DFT-LDA predicts that the (001) face of rocksalt rubidium chloride [Fm-3m, #225] (19.6 Å thin film) has a calculated E_gap of 4.5 eV. Experiment gives bulk RbCl (rocksalt, Fm-3m) a band gap of 8.2 eV (80 K, direct, Γ15(3/2)-Γ1 interband threshold, optical absorption).
hybrid DFT (HSE06) predicts that a nanosheet of ordered MoTe1.25Se0.75 has a calculated E_gap of 1.6 eV.
DFT (PBE) gives a (001) film of MgS (about 10 Å thick, with Mn for the outermost Mg) a calculated E_gap of 0.0 eV.
HSE06@PBE predicts that the (100) face of K2PtH4 [I4/mmm, #139] (11.3 Å thin film) has a calculated E_gap of 3.7 eV.
DFT (PBEsol) predicts that the (110) surface of FePtGa2 [P4/mmm] (8.4 Å film) (remark: doubtful) has a calculated E_gap of 0.0 eV.
r2SCAN0 predicts that cubic STO [Pm-3m, #221] has a calculated E_gap of 4.4 eV. Experiment gives it a band gap of 3.2 eV (powder, photoelectrochemical photocurrent spectrum).
PBE0@PBE gives the (11-20) surface of Ga2AlN3 [P3m1] (4.7 Å film) a calculated E_gap of 3.3 eV. Experimentally, Ga2AlN3 (alloy, P63mc) has a band gap of 4.09 eV (film, photoluminescence peak).
HSE06@PBE predicts that the (010) face of α-HAlO2 (5.7 Å thin film) has a calculated E_gap of 6.2 eV.
rSCAN predicts that a nanosheet of paraguanajuatite (bismuth(III) selenide) (1 ML) has a calculated E_gap of 1.2 eV. Measurements on Bi2Se3 (tetradymite-type, 6 quintuple layers, R-3m) find an optical gap of 0.5 eV (few layers, film, 6 layers, optical absorption).
DFT (PBEsol) gives Cs2PbCdBr5Cl [Pmmm] a calculated E_gap of 0.6 eV.
hybrid DFT (HSE06) gives ordered Cd0.2Zn0.8S0.6Te0.4 [R3m, #160] a calculated E_gap of 1.3 eV.
rev-vdW-DF2 predicts that Sc2Se2Te [R-3m, #166] has a calculated E_gap of 1.0 eV.
revTPSS predicts that the (11-20) face of ordered Li2S0.5Se0.5 [R-3m, #166] (8.3 Å thin film) has a calculated E_gap of 3.6 eV.
rSCAN gives Ta2TiC3 [Immm, #71] a calculated E_gap of 0.0 eV.
DFT (PBEsol) gives the (100) face of Tl2CdGeTe4 [I-42m, #121] (12.5 Å thin film) a calculated E_gap of 0.5 eV.
DFT (PBE) gives ordered SnTe0.75Se0.25 [Pm-3m, #221] a calculated E_gap of 0.0 eV.